Calculated properties

Crystal; Space group; Case; Functional; Result; measured
AgPt; P-3m1; -; DFT-PBEsol; "C44 36.81 GPa; Poisson's ratio νH in the Hill approximation 0.355; longitudinal sound velocity vl (polycrystalline) 4.144 km s⁻¹; vt (polycrystal) 1.966 km s⁻¹; Debye characteristic temperature from elastic data 263.3 K"; -
AlB2-type ZrB2; P6/mmm; at 7.5 GPa; PET-OMAD-S (machine-learned potential); "C44 246.9 GPa; Poisson's ratio νH in the Hill approximation 0.154; longitudinal sound velocity vl (polycrystalline) 9.125 km s⁻¹; vt (polycrystal) 5.833 km s⁻¹; Debye characteristic temperature from elastic data 893.2 K"; ZrB2 (P6/mmm) at ambient pressure: C44 = 247.5 GPa (single crystal, 300 K), Poisson's ratio = 0.144 (298 K), Debye temperature = 585 K
antifluorite dilithium selenide; -; -; DFT-PBEsol; "C44 28.35 GPa; Poisson's ratio νH in the Hill approximation 0.196; longitudinal sound velocity vl (polycrystalline) 4.922 km s⁻¹; vt (polycrystal) 3.028 km s⁻¹; Debye characteristic temperature from elastic data 383.0 K"; -
CuWMoAl; F-43m; -; DFT-PBEsol; "C44 101.2 GPa; intraband plasma frequency ωp (isotropic average) 5.434 eV; product of resistivity and electron mean free path, averaged over directions 9.220 10⁻¹⁶ Ω m²; Poisson's ratio νH in the Hill approximation 0.399"; -
hexagonal molybdenum monophosphide; P-6m2, hexagonal; 8 GPa; PET-OMAD-S (machine-learned potential); "C44 187.6 GPa; Poisson's ratio νH in the Hill approximation 0.287; longitudinal sound velocity vl (polycrystalline) 7.407 km s⁻¹; vt (polycrystal) 4.047 km s⁻¹; Debye characteristic temperature from elastic data 563.0 K"; MoP (hexagonal WC-type, P-6m2) at ambient pressure: Debye temperature = 573 K (single crystal, calorimetric, specific heat)
CuGeP2; I-42d; -; PET-OMAD-S (machine-learned potential); "C44 28.39 GPa; Poisson's ratio νH in the Hill approximation 0.397"; -
fluorite-type Sn₂Pt; -; -; DFT-PBEsol; "C44 23.09 GPa; Poisson's ratio νH in the Hill approximation 0.386; longitudinal sound velocity vl (polycrystalline) 3.655 km s⁻¹; vt (polycrystal) 1.573 km s⁻¹; Debye characteristic temperature from elastic data 187.8 K"; -
hexagonal strontium disilicide; P6/mmm, hexagonal; -; DFT-PBE; C44 38.22 GPa; -
trigonal NiCuRu₂; P3m1, trigonal; -; MACE-MPA-0 (machine-learned potential); "C44 84.26 GPa; Poisson's ratio νH in the Hill approximation 0.292; longitudinal sound velocity vl (polycrystalline) 5.729 km s⁻¹; vt (polycrystal) 3.104 km s⁻¹; Debye characteristic temperature from elastic data 440.5 K"; -
hexagonal ZnHgS₂; P6₃mc, hexagonal; -; PET-OMat-S (machine-learned potential); "C44 21.54 GPa; Poisson's ratio νH in the Hill approximation 0.325; longitudinal sound velocity vl (polycrystalline) 3.863 km s⁻¹; vt (polycrystal) 1.969 km s⁻¹; Debye characteristic temperature from elastic data 229.6 K"; -
rhombohedral MoTaN; R3m, rhombohedral; -; PET-OMat-S (machine-learned potential); "C44 66.61 GPa; Poisson's ratio νH in the Hill approximation 0.371; longitudinal sound velocity vl (polycrystalline) 5.278 km s⁻¹; vt (polycrystal) 2.393 km s⁻¹; Debye characteristic temperature from elastic data 343.3 K"; -
face-centered cubic gold; -; 6 GPa; DFT-PBE; "C44 36.81 GPa; Poisson's ratio νH in the Hill approximation 0.433; longitudinal sound velocity vl (polycrystalline) 3.311 km s⁻¹; vt (polycrystal) 1.138 km s⁻¹; Debye characteristic temperature from elastic data 149.1 K"; "Au (Fm-3m) at ambient pressure: C44 = 45.4 GPa (single crystal, 0 K), longitudinal speed of sound = 3240 m/s (293 K, hard drawn), transverse speed of sound = 1200 m/s (293 K, hard-drawn); Au (fcc, Fm-3m) at ambient pressure: Poisson's ratio = 0.42 (as drawn), Debye temperature = 170 K (298 K)"
LuHgSn; F-43m; -; DFT-PBEsol; "C44 1.50 GPa; Poisson's ratio νH in the Hill approximation 0.483; longitudinal sound velocity vl (polycrystalline) 2.522 km s⁻¹; vt (polycrystal) 0.451 km s⁻¹; Debye characteristic temperature from elastic data 51.84 K"; -
tetragonal Al₂InP₂As; I-4m2, tetragonal; -; PET-OMat-S (machine-learned potential); "C44 49.78 GPa; Poisson's ratio νH in the Hill approximation 0.267; empirically estimated Vickers hardness 5.785 GPa; longitudinal sound velocity vl (polycrystalline) 5.782 km s⁻¹; vt (polycrystal) 3.259 km s⁻¹; Debye characteristic temperature from elastic data 377.1 K"; -
CsCl-type GaRh; -; -; DFT-PBEsol; "C44 80.92 GPa; Poisson's ratio νH in the Hill approximation 0.364; longitudinal sound velocity vl (polycrystalline) 5.275 km s⁻¹; vt (polycrystal) 2.441 km s⁻¹; Debye characteristic temperature from elastic data 344.4 K"; -
tetragonal AgCo₂Al; P4/mmm, tetragonal; -; MACE-MPA-0 (machine-learned potential); "C44 109.9 GPa; Poisson's ratio νH in the Hill approximation 0.322; longitudinal sound velocity vl (polycrystalline) 5.142 km s⁻¹; vt (polycrystal) 2.638 km s⁻¹; Debye characteristic temperature from elastic data 371.9 K"; -